HSE06 run on MgBe2Zn2S5 [R3m] finished: calculated bandgap energy = 3.94 eV
HSE06 run on In2 Ni3 Sn3 [R-3m] finished: calculated bandgap energy = 0.00 eV
vdW-DF3-opt2 run on Al2 C2 Ta1 Ti3 [P3m1], +1.5% equibiaxial strain in (10-10) finished: calculated bandgap energy = 0.00 eV
GW (G₀W₀@HSE06) run on Al1 Cr1 [Fd-3m], +3% (110) biaxial strain, out-of-plane dimension fixed finished: calculated bandgap energy = 0.70 eV
r2SCAN+D3(BJ) run on C3H3N7O3 [P-1], -0.8% equibiaxial strain in (100) finished: calculated bandgap energy = 3.31 eV
HSE06 run on O15 Sr1 V10 [Cmce] (remark: doubtful) finished: calculated bandgap energy = 0.56 eV
r2SCANh run on C1 Cl1 N1 [I4mm], at 1.5 GPa finished: calculated bandgap energy = 6.34 eV
rVV10 run on MoTaS4 [P-6m2], -1.5% uniaxial strain along [0001] finished: calculated bandgap energy = 0.00 eV
HSE12s run on Ca8 Co1 [Fm-3m] finished: calculated bandgap energy = 0.00 eV
PBEsol run on C2 Ga1 W3 [P6_3/mmc], -2.4% equibiaxial strain in (0001) finished: calculated bandgap energy = 0.00 eV
HSE06 run on beta-Li3PO4 [Pmn21], -3% uniaxial strain along [100], other dimensions held finished: calculated bandgap energy = 8.03 eV; vs observed: unstrained Li3PO4 (γ, Pnma): band gap = 8.0 eV (single crystal)
r2SCAN run on Cu1 Mn7 O8 [P4/mmm] (remark: not the ground state) finished: calculated bandgap energy = 0.00 eV
PBEsol+SOC run on W2Ru7Ir [P3m1] finished: calculated bandgap energy = 0.00 eV
PBEsol run on Ba5Sn [P4/mmm] finished: calculated bandgap energy = 0.00 eV
r2SCAN run on ordered Ge0.4Si0.6 [Imma], +1% equibiaxial strain in (010) finished: calculated bandgap energy = 0.60 eV
PBEsol run on MgTa2O6 [P42/mnm], +3% uniaxial strain along [110] finished: calculated bandgap energy = 2.86 eV; vs observed: unstrained MgTa2O6 (P42/mnm): band gap = 4.28 eV (absorption edge in optical transmission)
HSE06 run on As1 In3 Se4 Zn1 [P1], P1 atomic arrangement with 39% mixed pairs finished: calculated bandgap energy = 1.56 eV
SCAN+rVV10 run on NiRe2O8 [P-3], spins parallel finished: calculated bandgap energy = 3.07 eV
HSE12s run on MnGe [P213], +1.5% uniaxial strain along [001] finished: calculated bandgap energy = 0.00 eV; vs observed: unstrained MnGe (P213): band gap = 0 eV (a metal, no gap)
HSE06 run on Cs3 K1 Rb2 Se6 [Imm2], cell parameters taken from Cs3KRb2S6 finished: calculated bandgap energy = 2.30 eV
HSE06 run on Al1 Ni12 Si3 [P4/mmm], [001] axis strained uniaxially by +1.5% finished: calculated bandgap energy = 0.00 eV
HSE06 run on bismuth selenide [R-3m] finished: calculated bandgap energy = 0.00 eV; vs observed: band gap = 0.27 eV (tetradymite, 298 K)
PBEsol run on Mn2CoPd3 [Cmmm] finished: calculated bandgap energy = 0.00 eV
r2SCAN+rVV10 run on hexagonal close-packed lutetium, [11-20] axis strained uniaxially by +1.5% finished: calculated bandgap energy = 0.00 eV; vs observed: unstrained Lu (P63/mmc): band gap = 0 eV (a metal, no gap)